Computed values

half-Heusler HfPtGe (F-43m) / DFT (LDA) / V/N: 18.6 Å³ per atom
hexagonal MoP, at 4 GPa / DFT-PBE / basal-plane ρλ: 12.63 10⁻¹⁶ Ω m² / ρλ along the c-axis: 8.980 10⁻¹⁶ Ω m²
GaAlSb2 (P-4m2) / HSE06@PBE / calculated band gap: 1.00 eV
ZrTiSi4 (F222) / DFT-r2SCAN / calculated band gap: 0.00 eV
Cd3STe2 (I-4m2) / DFT-PBEsol / wavenumber of the lowest-lying optical phonon at the Brillouin zone centre (negative if imaginary): 30.45 1/cm / mean phonon thermal conductivity κ_ph at a temperature of 300 K: 3.683 W/m-K / phonon thermal conductivity κ_ph in the plane normal to c at 300 K: 4.077 W/m-K / directionally averaged lattice thermal conductivity at 300 K without isotope scattering: 3.735 W/m-K
HfMoC (P3m1) / DFT-r2SCAN (remark: without LO-TO splitting) / highest phonon wavenumber at q = 0 (without LO–TO splitting): 620 1/cm
AgSn3 (P-6m2) / optB88-vdW (remark: doubtful) / mean Fermi velocity ⟨v_F⟩: 9.380 10⁵ m/s
beta-brass (CuZn) (Pm-3m) / r2SCAN+SOC / mean density of states in a window of roughly ±0.2 eV centred on E_F: 0.235 states/eV per atom / mean Fermi velocity ⟨v_F⟩: 14.01 10⁵ m/s
3C-SiC (F-43m), +5.4% shear strain between [001] and [110] / DFT-PBE / average electron effective mass: 0.29 m₀ [experiment: unstrained SiC (zincblende, F-43m): electron mass = 0.31 m_e]
SrAs2O6 (P-31m) / HSE06@PBE / calculated band gap: 5.30 eV
InGaAlP3 (P3m1) / DFT-PBEsol / average electron effective mass: 0.13 m₀
cubic perovskite CsHgF3 / HSE06@PBE / calculated band gap: 2.58 eV
C15 Laves phase TaV2 / DFT-PBE / mean density of states in a window of roughly ±0.2 eV centred on E_F: 1.349 states/eV per atom
InBPSb (R3m), +1.5% biaxial strain in the (0001) plane / r2SCAN+rVV10 / hole effective mass (harmonic mean over directions): 0.147 m₀ / E(ε) − E(0): 5.003 meV atom⁻¹ / direction-averaged in-plane stress σ_ip (positive for tension): 2.464 GPa
B2 MgAu (Pm-3m) / DFT (LDA) / V/N: 16.7 Å³ per atom [experiment: volume = 17.31 Å³/atom (diffraction)]
NaTl-type LiZn (Fd-3m) / DFT-r2SCAN / mean density of states in a window of roughly ±0.2 eV centred on E_F: 0.292 states/eV per atom / mean Fermi velocity ⟨v_F⟩: 10.66 10⁵ m/s / free-carrier plasma energy averaged over all directions: 8.063 eV / direction-averaged ρλ: 8.510 10⁻¹⁶ Ω m²